DFT results

compound, space group, system, method, remark, result, experiment
YbNi2B2C, I4/mmm, -, r2SCAN meta-GGA, -, formation energy -0.51 eV/atom, -
rock-salt thorium monoarsenide, -, -, DFT (PBE), -, net magnetic moment 0.00 μB/atom, -
HoYCl6, F222, (101) surface, r2SCAN+rVV10, -, adsorption energy of CO by the try's functional -0.52 eV, -
KPtGe2As, I4mm, -, r2SCAN+rVV10, -, net magnetic moment 0.00 μB/atom, -
spinel CuIn5S8, -, -, HSE06 hybrid DFT, -, computed band gap 1.15 eV, "CuIn5S8 (alloy, Fd-3m): band gap = 1.5 eV (optical gap)"
TbRu2P2, I4/mmm, -, r2SCAN meta-GGA, -, volume 15.6 Å³/atom, -
LaCuBi2, P4/nmm, (001) surface, "learned potential, on a structure that it relaxed and DFT didn't", -, "adsorption energy of H by a learned potential, on a structure that it relaxed and DFT didn't 0.11 eV; adsorption energy of CH3 by a learned potential, on a structure that it relaxed and DFT didn't 0.79 eV; adsorption energy of H less that of CH3 by a learned potential, on a structure that it relaxed and DFT didn't -0.69 eV", -
BaAuSn (101) surface, Pnma, -, DFT (PBE), -, work function 2.31 eV, -
Pr3ZnPO4, R-3m, -, HSE06 hybrid DFT, 4f levels left out, computed least direct gap 2.19 eV, -
CuThNTe, P4/nmm, -, HSE06 hybrid DFT, -, computed least direct gap 1.82 eV, -
uranyl metaborate, C2/c, -, r2SCAN+rVV10, -, formation energy -2.89 eV/atom, "formation enthalpy = -2543 kJ/mol, or -2.928 eV/atom (298.15 K, reaction calorimetry)"
KSbO2, C2/c, -, r2SCAN meta-GGA, -, density 4.26 g/cm³; energy above competing phases -38 meV/atom; cohesive energy 3.90 eV/atom, -
Zr3Si5/Si interface with 1/3 ML B in plane 1 and a doping concentration of 2.5 × 10²⁰ cm⁻³, -, -, VASP (PBE), -, electron barrier 0.0195 eV; Fermi level's depth in the slab's own bands 0.00 eV; log10 of the p-type contact resistivity -8.28 Ω cm², -
Au3Bi5Sb, P31m, (0001) surface, RPBE, -, adsorption energy of O by RPBE 1.20 eV; adsorption energy of OH by RPBE 0.42 eV; adsorption energy of O less that of OH by RPBE 0.77 eV, -
Ag3SI, R3, -, HSE06 hybrid DFT, -, computed band gap 1.52 eV, "Ag3SI (β, Pm-3m): optical gap = 1.11 eV (298 K, annealed, photoacoustic spectroscopy)"
LaScRu4 (0001) surface, P-3m1, -, DFT (PBE), -, surface energy 1.17 J/m2, -
SmLu2Pd2, R-3, compare: mixture, LDA against the same mixture, -, energy in LDA above the mixture of its competing phases 61 meV per atom, -
LiScAu2, Fm-3m, -, r2SCAN+rVV10, -, density 10.79 g/cm³; energy above competing phases 14 meV/atom; cohesive energy 4.05 eV/atom; states at Fermi level 0.57 per eV per atom, -
NaAu(IO3)4, C2, -, HSE06 hybrid DFT, -, computed least direct gap 3.75 eV, NaAu(IO3)4 (P1): band gap = 2.6 eV
B2SeS, R-3m, -, r2SCAN+D4, -, volume 15.0 Å³/atom, -
"Ru: the Ru(0001) surface with 4 Cl added, structure 53eeb2", -, -, r2SCAN meta-GGA, -, energy from the start -2.97 eV, -
"33 nm of Si with 4×10²⁰ cm⁻³ P on 5×10¹⁸ cm⁻³ Ga, after 0.001 s at 1180 °C", -, -, VASP (LDA), -, drive-in 2.27 nm; sheet resistance 156 Ω/sq; slope at the junction 0.549 nm/decade; active dopant at the surface 32.3 10¹⁹ cm⁻³, -
aluminium antimonate, Cmmm, -, r2SCAN meta-GGA, -, density 5.77 g/cm³; energy above competing phases 7 meV/atom; cohesive energy 5.22 eV/atom, -
Li3AlS3, C2/c, -, r2SCAN+rVV10, -, volume 17.8 Å³/atom, -
"VV⁰ defect in cubic SiC at a strain of (+2, +2, −2)%", -, -, ΔSCF r2SCAN, -, zero-phonon line 0.8356 eV, -
calcium carbodiimide, R-3m, -, "r2SCAN+U ΔSCF, scaled to measurement", -, energy of Eu²⁺'s lowest 4f-5d absorption 2.49 eV; energy of Eu²⁺'s 5d-4f emission 1.93 eV, -
barium zinc oxide, P3121, missing oxygen atom (VO), "r2SCAN, against HSE06's band edges", -, "defect's donor level, below the conduction-band bottom 1.52 eV; defect's deepest level, from the nearer band edge 1.92 eV", -
silver(I) periodate, I41/a, -, r2SCAN+rVV10, -, volume 13.8 Å³/atom, volume = 14.51 Å³/atom (diffraction)
Li3AlSiO5, Pna21, -, r2SCAN meta-GGA, -, formation energy -2.84 eV/atom, -
ZrTi2Ge, P4/mmm, -, r2SCAN meta-GGA, -, volume 18.1 Å³/atom, -
ellisite (Tl3AsS3), -, hydrogen interstitial (H_{i}), "the study of a defect (r2SCAN, against HSE06's band edges)", -, "defect's formation energy in mid-gap, under the growth that favours it 1.01 eV", -
CsAs4O6F, C2, -, HSE06+D3, -, computed band gap 2.58 eV, -